Simulation summary

hexagonal Sc$_{3}$Ir$_{2}$In$_{3}$ in #189 by PBEsol => calculated bandgap 0.0 eV
tetragonal Zr$_{2}$TiSi$_{2}$(100) slab in #127, 10.2 Å film by HSE06 => calculated bandgap 0.0 eV
NaYTl2Cl6 in R-3, (11-20) surface, 3.8 Å film by HSE06 => calculated bandgap 4.0 eV
Ba$_{2}$Pt, (11-20) slab, about 9 Å thick by HSE06 => calculated bandgap 0.0 eV
orthorhombic Al$_{2}$GaN$_{3}$ in #71 by optB88-vdW => calculated bandgap 2.7 eV; vs experiment: Al2GaN3 (alloy, P63mc): band gap = 4.87 eV (film, optical transmittance and reflectance)
AlBN2 in Pc, (010) surface, 5.6 Å film by HSE06 => calculated bandgap 3.8 eV
tetragonal HgZnO$_{2}$(110) slab in #122, 8.8 Å film by HSE06 => calculated bandgap 2.6 eV
Zr$_{3}$Ir$_{2}$PdAl$_{3}$, (10-10) slab, about 12 Å thick (on the ordered crystal's own axes), with Ti for the outermost Zr by HSE06 => calculated bandgap 0.0 eV